We ran GGA-PBEsol on tetragonal V<sub>2</sub>CoOs [P4/mmm] and found that its volume is 12.6 Å³/atom.

When rhombohedral CdSnO<sub>3</sub> [R-3c] is calculated with GGA-PBEsol, the volume is 12.3 Å³/atom.

We ran HSE06 hybrid DFT on PbHg4Se5 [Imm2] and found that its volume is 31.4 Å³/atom.

We ran SevenNet-0 (machine-learned potential) on monoclinic Sc<sub>5</sub>S<sub>2</sub> [C2/c] and found that its volume is 19.5 Å³/atom.

When hexagonal UPt<sub>3</sub> [P6<sub>3</sub>/mmc] is calculated with GGA-PBEsol, the volume is 17.3 Å³/atom. In the lab, it shows a volume of 17.62 Å³/atom (diffraction).

We ran GGA-PBEsol on monoclinic InHf<sub>2</sub>Zr<sub>3</sub>N<sub>4</sub> [C2/m] and found that its volume is 14.3 Å³/atom.

We ran r²SCAN+D3(BJ) on Ta2CSeTe [P3m1] and found that its volume is 18.3 Å³/atom.

When monoclinic CuInSe<sub>2</sub> [C2] is calculated with PET-MAD-S 1.6+D3(BJ) (machine-learned potential), the volume is 23.0 Å³/atom. Experimentally, CuInSe2 (I-42d) has a volume of 24.29 Å³/atom (diffraction).

When hexagonal Hf<sub>4</sub>GaGeC<sub>2</sub> [P-6m2] is calculated with r2SCAN meta-GGA, the volume is 16.0 Å³/atom.

We ran HSE06 hybrid DFT on tetragonal Ir<sub>4</sub>Ni<sub>4</sub>Pd [I4/mmm] and found that its volume is 13.1 Å³/atom.

We ran EAM (force field) on orthorhombic AuCu<sub>5</sub> [Cmmm] and found that its volume is 12.6 Å³/atom.

When MoPO4F [C2/c, no. 15] is calculated with PET-OMat-S (machine-learned potential) (remark: doubtful: it relaxed to a cell whose proportions differ from the given one's by over 8%), the volume is 14.0 Å³/atom.

When monoclinic Ni<sub>6</sub>Ag<sub>2</sub>Co<sub>3</sub>CuSn<sub>4</sub> [Cm] is calculated with GGA-PBEsol, the volume is 13.4 Å³/atom.

When Ga6Te2Se3S [Cm] is calculated with PET-OMAD-S+D3(BJ) (machine-learned potential), the volume is 23.9 Å³/atom.

We ran r2SCAN meta-GGA on AgSO4 [I-4] and found that its volume is 13.5 Å³/atom.

We ran GGA-PBEsol on trigonal TaWN [P3m1] and found that its volume is 12.7 Å³/atom.

We ran r2SCAN meta-GGA on Cs2Cd2OSe2 [C2/m] and found that its volume is 29.7 Å³/atom.

When MgAg2Zn [P4/mmm] is calculated with DFT-LDA, the volume is 15.7 Å³/atom. In the lab, MgAg2Zn (Fm-3m) shows a volume of 16.78 Å³/atom (diffraction).

When monoclinic MgPb<sub>4</sub>Se<sub>5</sub> [C2/m] is calculated with HSE06 hybrid DFT, the volume is 27.7 Å³/atom.

When IrNiSn4 [P4/mmm] is calculated with r2SCAN meta-GGA, the volume is 20.7 Å³/atom.

When PrRh2Si2 [I4/mmm, no. 139] is calculated with r2SCAN meta-GGA, the volume is 17.1 Å³/atom.

We ran HSE06 hybrid DFT on tetragonal Ba<sub>2</sub>Pt<sub>2</sub>InPbGe<sub>4</sub> [P4mm] and found that its volume is 23.8 Å³/atom.

We ran PET-MAD-S 1.6 (machine-learned potential) on tetragonal BaAuAgGe<sub>2</sub> [I-4m2] and found that its volume is 22.6 Å³/atom.

When tetragonal NbNi<sub>8</sub> [I4/mmm] is calculated with GGA-PBEsol, the volume is 11.0 Å³/atom.

When monoclinic In<sub>5</sub>GaTeSe<sub>5</sub> [Cm] is calculated with r²SCAN+D3(BJ), the volume is 29.9 Å³/atom.

When cubic Y<sub>2</sub>PdGa [Fm-3m] is calculated with r2SCAN meta-GGA, the volume is 22.3 Å³/atom.

When monoclinic Sr<sub>2</sub>Bi<sub>2</sub>O<sub>2</sub>Te<sub>3</sub> [C2/m] is calculated with r²SCAN+D4, the volume is 28.1 Å³/atom.

When orthorhombic BaCaCuN [Cmcm] is calculated with PET-OMat-S (machine-learned potential), the volume is 24.1 Å³/atom.

We ran r2SCAN meta-GGA on tetragonal Ti<sub>2</sub>Al<sub>3</sub> [I4/mmm] and found that its volume is 16.4 Å³/atom.

When GdTi2Ir2 [Fmmm] is calculated with GGA-PBEsol, the volume is 18.9 Å³/atom.

When monoclinic Ho<sub>2</sub>CP<sub>2</sub>O<sub>2</sub> [C2/m] is calculated with SevenNet-l3i5 (machine-learned potential), the volume is 18.3 Å³/atom.

When orthorhombic NbTaMo<sub>7</sub> [Fmm2] is calculated with r2SCAN meta-GGA, the volume is 16.1 Å³/atom.